Computed values

- NaScSe2O6 (Pnma, no. 62), structure relaxed at the r²SCAN level: B3LYP calculated E_g 5.72 eV [experimental value: optical gap 5.5 eV (298 K, UV-vis diffuse reflectance)]